First-principles data

At the r2SCAN meta-GGA level, the (110) surface plane of PtAu₄Ag (space group Cmc2₁, #36) (8.4-Å-thick slab) shows an average nearest-neighbor distance of 2.737 Å, a distance between the top and bottom atomic planes of the slab of 7.350 Å and a shortest interatomic contact of 2.612 Å.

At the r2SCAN meta-GGA level, silver on the gold site in Fe₂RhAu (space group P4/mmm, #123) (1-in-8 replacement) shows a DOS within ~0.4 eV of E_F of 0.635 states/eV per atom, a spin polarisation of the electronic states near the Fermi level of -61.69 %, a net magnetic moment of the simulation cell (spin only) of 58.01 μB and a maximum local spin moment of 3.281 μB.

At the HSE06 hybrid DFT level, the (100) surface plane of Sr₃SiO (space group Pnma, #62) (7.1-Å-thick slab) shows a calculated electronic band gap of 0.50 eV. In the lab, bulk Sr3SiO (Pnma) shows a band gap of 0.84 eV (powder, diffuse reflectance).

According to BEEF-vdW, Nb₅Mo₄ (space group I4/mmm, #139) has a DOS within ~0.2 eV of E_F of 0.664 states/eV per atom.

According to DFT (PBEsol), the (010) surface of MgCd2S3 (space group Immm) (10.7 Å film) has a γ_surf of 0.41 J/m^2.

At the HSE06 hybrid DFT level, TiNb₃C₃ (space group R3m, #160) shows a calculated electronic band gap of 0.00 eV.

At the r2SCAN meta-GGA level, a neutral nitrogen-site vacancy (site 2 of 5) in Ga₅AlN₅As (space group Cm, #8) (36-atom host supercell) shows a mean radial shift ⟨Δr⟩ of the defect's first neighbours (negative if inward) of -0.047 Å and a maximum host-atom displacement of 0.327 Å.

At the DFT (PBEsol) level, sodium on the hafnium site in ordered Hf₀.₅Zr₀.₅V₂ (space group F4̄3m, #216) (1-in-4 replacement) shows a DOS within ~0.4 eV of E_F of 1.494 states/eV per atom.

At the HSE06 hybrid DFT level, the (001) surface of SrGeF6 (space group Fm-3m) (12.6 Å film) shows a γ_surf of 0.30 J/m^2.

At the WC level, a slab model of the (110) surface of HgTl (≈11 Å thick, Hg → Mg substitution at the outermost Hg sites) shows a calculated electronic band gap of 0.00 eV.

At the r2SCAN meta-GGA level, LaAl₃Si (space group I4mm, #107) shows a DOS within ~0.4 eV of E_F of 0.424 states/eV per atom.

According to HSE06 hybrid DFT, Sn substituting for Mo in Ba2YMoO6 (space group Fm-3m) (1 in 4) has a ΔE_sub of -0.14 eV.

At the HSE06 hybrid DFT level, a neutral fluorine interstitial defect in CuInAl₄O₈ (space group F4̄3m, #216) (28-atom host supercell) shows a calculated E_LUMO − E_HOMO of 1.116 eV, a net magnetic moment of the simulation cell (spin only) of 1 μB and a maximum local spin moment of 0.763 μB.

According to HSE06 hybrid DFT, Co₅Ga (space group C2/m, #12) has a calculated electronic band gap of 0.00 eV.

According to r2SCAN+rVV10, a neutral O vacancy in BaPdSbO6 (space group P312) (27-atom cell, from the pure elements) has a ΔE_f of 0.66 eV.

At the r2SCAN meta-GGA level, the (101̄0) surface plane of Sc₃O (space group R3̄c, #167) (4.8-Å-thick slab) shows a γ_surf of 1.31 J/m^2.